At the optB88-vdW level, Sn3Se4Te2 (P3m1) shows a V/N of 28.8 Å^3/atom.

According to optB88-vdW, Ba2NF (R-3m) (+2.4% biaxial strain in the (0001) plane) has a V/N of 23.3 Å^3/atom.

According to TM, Nb8TaW3 (C2/m) has a V/N of 17.2 Å^3/atom.

At the LDA level, TiZrTaSe6 (P3m1) shows a V/N of 21.1 Å^3/atom.

According to SOGGA, In4AlAsP4 (R3m) has a V/N of 24.6 Å^3/atom.

According to LDA, TiTaV2Ge2 (P4mm) has a V/N of 14.5 Å^3/atom.

At the PET-OMat-S+D3(BJ) (machine-learned potential) level, In3GaSe2S2 (R3m) (+2% biaxial strain in the (0001) plane) shows a V/N of 27.2 Å^3/atom.

At the PBEsol level, Al2GaB2P5 (Cm) shows a V/N of 16.4 Å^3/atom.

According to r²SCAN+rVV10, SrNiAlGe2 (I4mm) has a V/N of 18.9 Å^3/atom.

According to PBEsol+D3, MgZnO2 (P4/mmm) (at 10 GPa) has a V/N of 8.9 Å^3/atom.

According to PBEsol, TiTaMo6 (Amm2) has a V/N of 15.5 Å^3/atom.

According to PET-OMat-S (machine-learned potential), Pt2HfGe2 (I4/mmm) (remark: doubtful: it relaxed to a cell whose proportions differ from the given one's by over 8%) has a V/N of 17.9 Å^3/atom.

At the r2SCAN level, Al4Pb (I4/m) shows a V/N of 19.6 Å^3/atom.

According to r²SCAN+D3(BJ)-ATM, Ac2Lu2TeS5 (Amm2) has a V/N of 26.1 Å^3/atom.

When unstrained Ag (P63/mmc) is measured, the volume is 18.04 Å³/atom (diffraction). At the r2SCAN level, 4H hexagonal Ag (+2% biaxial strain in the (0001) plane) shows a V/N of 17.7 Å^3/atom.

According to PET-MAD-S 1.6 (machine-learned potential), cubic perovskite BaMoO3 (Pm-3m) (+2.4% biaxial strain in the (001) plane) has a V/N of 13.6 Å^3/atom.

When unstrained PtMn (P4/mmm) is measured, the volume is 14.66 Å³/atom (diffraction). According to r2SCAN, PtMn (P4/mmm) (-1.6% uniaxial strain along [001]) has a V/N of 14.7 Å^3/atom.

Measurements on TiS (R-3m) find a volume of 14.86 Å³/atom (diffraction). According to r2SCAN, TiS (P-62m) has a V/N of 16.8 Å^3/atom.

According to r2SCAN, HfTiN2O (I4mm) has a V/N of 15.7 Å^3/atom.

According to PET-OMAD-S (machine-learned potential), Al2Se2Te (I41md) has a V/N of 28.0 Å^3/atom.

At the GFN1-xTB (tight binding) level, Ga2Al3As5 (Cm) (at 2 GPa) shows a V/N of 21.9 Å^3/atom.

At the PBEsol level, Ta2As (P-62m) shows a V/N of 16.4 Å^3/atom.

At the r2SCAN level, CsRb3K2Tl2Te4 (Pm) shows a V/N of 47.2 Å^3/atom.

According to r2SCAN, BaAuGe2 (R-3m) has a V/N of 24.8 Å^3/atom.